Computed values

Crystal; Symmetry; System; Functional; Result; measured
SiPF7; R3m; -; r2SCAN+rVV10; "density ρ 2.21 g/cm3; signed distance to the hull of all other phases (positive above) 26 meV per atom; cohesive energy (E_coh) 4.61 eV per atom"; -
Pt5Si3; Fmmm; start: r²SCAN; G0W0 from r2SCAN; "inelastic lifetime τ of 2 eV electrons in the G0W0 approximation 13.1 fs; single-shot GW inelastic MFP of excited electrons at 2 eV 9.4 nm; G0W0 quasiparticle lifetime of holes 2 eV below the Fermi level 13.1 fs; hole IMFP at 2 eV (G0W0) 5.1 nm; single-shot GW inelastic MFP of excited electrons at 5 eV 1.6 nm"; -
InI3; Fddd; -; HSE06; calculated band gap 2.4 eV; InI3 (P21/c): optical gap 2.71 eV (from a Tauc plot for indirect transitions, at an unstated temperature, by diffuse reflectance, on a powder)
Li2CrO3; C2/c; -; harmonic phonons (r2SCAN+U, with PBEsol+U's Born charges); "softest zone-centre optic mode frequency (r²SCAN+U, negative when imaginary) 62 cm⁻¹; ω_max(Γ) (r2SCAN+U, no LO-TO splitting) 685 cm⁻¹; min ω_ph(q) over cell-doubling q (r2SCAN+U, < 0 if imaginary) 109 cm⁻¹; r2SCAN+U most negative phonon frequency (0 if no imaginary modes) 0 cm⁻¹; phonon ω_max (r2SCAN+U) 738 cm⁻¹; average phonon frequency (r2SCAN+U) 409 cm⁻¹"; -
CaAuO2; Cmce; -; r2SCAN; net magnetic moment μ 0.0 μB/atom; -
In6HfS8; Fm-3m; -; r2SCAN; "density ρ 5.37 g/cm3; signed distance to the hull of all other phases (positive above) 146 meV per atom; cohesive energy (E_coh) 3.73 eV per atom; D(E_F) 0.46 per eV per atom"; -
KNaSn2Cl6; R3; -; r2SCAN+rVV10; "lowest zone-center optical phonon frequency 48 cm⁻¹; max. Gamma-point phonon frequency (incl. LO/TO splitting) 266 cm⁻¹; mean polar phonon frequency 94 cm⁻¹"; -
LiCd3; Pm-3m; -; LDA; "shear modulus μ 18 GPa; Young's modulus E 50 GPa"; -
NF3; P-3; -; rev-vdW-DF2; net magnetic moment μ 0.0 μB/atom; -
Ca2HfTaO6; P21/c; -; r2SCAN; ΔH_f -3.3 eV per atom; -
CaScRuH6; F-43m; -; r2SCAN; ΔH_f -0.6 eV per atom; -
SmBiV2W2O12; Pc; -; r2SCAN+U; incompressibility 142 GPa; -